At the PBE+D3(BJ) level, the neutral molybdenum vacancy (VMo) in MoS$_4$Ta [P$\bar{6}$m2, hexagonal] (24-atom cell) shows an average nearest-neighbor outward relaxation at the defect site of 0.039 Å and a maximum host-atom displacement of 0.057 Å.
According to r2SCAN, Y2ScGaN4 [R-3m] has a formation energy from the elements of -1.53 eV per atom.
At the PBE level, a (100) slab of HfO$_2$ (about 7 Å thick) shows an EA of 2.04 eV.
According to LDA, AlGaInO$_6$Sc [R3, rhombohedral] has a cell volume per atom of 10.1 Å³/atom.
At the PBEsol+D3 level, CaF$_4$Pb [P2$_1$/m, monoclinic] shows a reciprocal of the direction-averaged inverse hole effective mass of 2.683 m₀.
As measured, Al2O3 (amorphous) has an electron affinity of 3 eV. At the PBEsol level, a (110)-oriented surface of theta-Al$_2$O$_3$ [C2/m, monoclinic] (8.5 Å film) shows an EA of 3.18 eV.
At the SevenNet-l3i5 (machine-learned potential) level, a neutral O vacancy in NaGaO2 [R-3m] (28-atom cell, from the pure elements) shows a formation energy E$_f$ of 5.57 eV.
At the PBEsol level, AuCu3-type LaSn$_3$ shows an electronic DOS in a window of about ±0.4 eV centered on the Fermi energy of 0.559 states/eV per atom.
According to PBE, Cd$_2$HgS$_2$Se [P3m1, trigonal] has a lattice parameter along the a axis of 4.273 Å and a unit-cell parameter c of 10.49 Å.
According to optB88-vdW, gallium substituting for germanium (GaGe) (3-fold site) in Ge$_2$SeSnTe$_2$ [P3m1, trigonal] (1 in 8) has a substitution energy of -0.04 eV.
When the (110) surface of SZn (F-43m) is measured, the ionisation energy is 7.5 eV ((110) face, photoemission). According to PBEsol, a (110)-oriented surface of zinc blende SZn (9.5 Å film) has an ionization energy of 6.03 eV.
According to PBEsol, indium substituting for silicon (InSi) in O$_4$SiZn$_2$ phase II (1 in 4) has a total magnetization of the cell of 1 μB and a highest spin magnetic moment among all atomic sites of 0.121 μB.
At the PBE level, indium substituting for silicon (InSi) in LaNi$_2$SiSn [I4mm, tetragonal] (1 in 5) shows a substitution energy of 0.49 eV.
According to WC, a (001)-oriented surface of tetragonal Si$_2$W [I4/mmm, tetragonal] (7.8 Å film) has an electronic DOS in a window of about ±0.2 eV centered on the Fermi energy of 0.588 states/eV per atom.
According to rev-vdW-DF2, a (100)-oriented surface of D022 Al$_3$Ta [I4/mmm, tetragonal] (7.7 Å film) (remark: doubtful: it includes the strain energy of another functional's geometry) has an E$_{surf}$ of 2.18 J/m².
According to PBEsol, Zr4CN3 [P2/m] has a cell volume per atom of 12.0 Å³/atom.